DFT results

NiRhScSn (F-43m) by BEEF-vdW -> volume per atom 16 Å^3/atom
Zn2SSe (P3m1) by DFT-PBEsol -> volume per atom 21 Å^3/atom
Ag4BaMg2 (I4/mmm) by TM -> volume per atom 22 Å^3/atom
CaPd3Si2 (P6/mmm) by DFT-PBEsol -> volume per atom 17 Å^3/atom
MnS3Se3Sn2 (Cm), +1% equibiaxial strain in (001) by rVV10 -> volume per atom 24 Å^3/atom
C4Hf4Nb (I4/m), -3% equibiaxial strain in (001) by DFT-r2SCAN -> volume per atom 13 Å^3/atom
NbV2P (Cmcm), -1% biaxial strain in the (001) plane by DFT-r2SCAN -> volume per atom 14 Å^3/atom
Ni3Co4Pt3 (P3m1) by vdW-DF2 -> volume per atom 14 Å^3/atom
C6H6B2F2O4 (P-1) by r2SCAN+D4 -> volume per atom 9 Å^3/atom [experiment: volume 9.34 Å³/atom (100 K, diffraction)]
CRuY2Zn (P4/mmm), -2% equibiaxial strain in (100) by PET-OMat-S (machine-learned potential) -> volume per atom 18 Å^3/atom
S4SnW (Pmmn) by rev-vdW-DF2 -> volume per atom 21 Å^3/atom
Sr2Ni4Mg3Zn3 (P2/m) by PET-OMat-S (machine-learned potential) -> volume per atom 19 Å^3/atom
AgCo2 (I4/mcm) by MACE-MPA-0 (machine-learned potential) -> volume per atom 15 Å^3/atom
CaGeZn (P6_3/mmc) by OFR2 -> volume per atom 21 Å^3/atom
Mn3FeAl4 (P4/mmm), -4.5% uniaxial strain along [001] by DFT-PBEsol -> volume per atom 12 Å^3/atom
BeHgSe4Sn (I-4) by DFT-PBEsol -> volume per atom 25 Å^3/atom
CFeIrMgRu (Pmmm) by MACE-MPA-0 (machine-learned potential) (remark: not the ground state) -> volume per atom 13 Å^3/atom
Na2BaSrB2O6 (Cm), -2% biaxial strain in the (100) plane by DFT-PBEsol -> volume per atom 12 Å^3/atom
AgAl4Ni2 (R-3m) by DFT-r2SCAN -> volume per atom 16 Å^3/atom
SnGe4Te5 (Cm), -2% uniaxial strain along [100] by CHGNet 0.3.0 (machine-learned potential) -> volume per atom 28 Å^3/atom
PdNi3GeSi3 (R3), +2% uniaxial strain along [11-20] by DFT-PBEsol -> volume per atom 12 Å^3/atom
NiSeTl (C2/m) by PET-OMat-S (machine-learned potential) -> volume per atom 23 Å^3/atom
Ba2BiBr (R-3m) by DFT-r2SCAN -> volume per atom 44 Å^3/atom
AlRh7 (Fm-3m) by DFT-PBEsol -> volume per atom 13 Å^3/atom